DFT results

r2SCAN run on orthorhombic AgTeTl(010) [Pnma, orthorhombic], film 7.3 angstroms in thickness finished: surface energy γ = 0.26 J/m²
PBEsol+D3 run on AsO₄Sb, two-dimensional crystal finished: E_vac − E_VBM = 6.64 eV
PBE+D3(BJ) run on TiSSe [P63mc] finished: mean atomic volume = 19.7 Å^3/atom
MACE-MPA-0 (machine-learned potential) run on monoclinic Al₂InN₆Sc₃ [C2/m, monoclinic] finished: mean atomic volume = 10.7 Å^3/atom
HSE06 run on hexagonal Br₃CsV [P6₃/mmc, hexagonal] (remark: not the ground state) finished: highest spin magnetic moment among all atomic sites = 2.553 μ_B; vs expt.: ordered moment = 1.87 μB (for V, neutron diffraction)
PBEsol run on B2 MgTl, Sn incorporated on the Tl sublattice (Sn_Tl), x_Sn = 12.5% finished: lattice parameter a = 3.608 angstrom, average distance from the dopant site to its 8 nearest neighbors = 3.148 angstrom, volume change per atom = -0.694 %
PBEsol run on HgZn2Sn3P6 [P-4m2], Ga substituting for Sn (site 2 of 2), 1 in 6 (remark: doubtful) finished: M_tot per cell = 0.000 μ_B, highest spin magnetic moment among all atomic sites = 0.000 μ_B
TPSS run on Cd4S3Se [P3m1], neutral S vacancy (site 3 of 3), 32-atom cell finished: calculated largest gap near EF = 1.363 eV, calculated E_LUMO − E_HOMO = 1.363 eV
LDA run on CrBr3 [R-3], sheet, 2 layers finished: energy of cleavage = 0.24 J/m²
LAK run on SnSi3 [C2/m], (100) surface, 13.2 Å film, hydrogen-capped finished: E_vac − E_VBM = 4.87 eV
PET-OMAD-S (machine-learned potential) run on hexagonal HfMoN₂ [P6̄m2, hexagonal] finished: mean atomic volume = 10.5 Å^3/atom
PBEsol run on tetragonal In₃P₂Sb(100) [I4̄m2, tetragonal], film 4.3 angstroms in thickness finished: E_vac − E_VBM = 4.74 eV
PBE run on ZB AsGa(110), film 16.0 angstroms in thickness (remark: doubtful: it includes the strain energy of another functional's geometry) finished: surface energy γ = 0.60 J/m²; vs expt.: surface energy = 0.86 J/m² (zinc-blende, (110) face)
PBEsol run on Na6ZnSn2 [C2/m], (010) surface, 5.4 Å film finished: calculated band gap = 0.00 eV
HSE06+D3(BJ) run on monoclinic Al₅As₂In₃P₃Sb₃ [Pm, monoclinic] (remark: doubtful: it includes the strain energy of another functional's geometry) finished: energy of mixing ΔE_mix (reference states: In₈P₃As₂Sb₃ and Al₈P₃As₂Sb₃, both in space group Pm) = 12.82 meV/atom
HSE06 run on GePtS₂Se₂, Sb incorporated on the Se sublattice (Sb_Se) in a sheet, 1-in-12 replacement (remark: doubtful) finished: E_vac − E_CBM = 5.69 eV